Calculated properties

2H-AlN (+1.6% [0001] uniaxial strain) was studied in revPBE, where its electron effective mass m* equals 0.29 m_e.

In experiments on unstrained SiC (F-43m), the volume is 10.35 Å³/atom (diffraction). 3C-SiC in F-43m (+2% uniaxial strain along [110]) was studied in PW91, where its atomic volume equals 10.7 Å³/atom.

Within r²SCAN, Rb2PbSeSO6 in R-3m, rhombohedral is found to have an electron effective mass m* of 0.49 m_e.

TiIr2PtSi4 in Pm, monoclinic was studied in GGA-PBEsol, where its atomic volume equals 14.9 Å³/atom.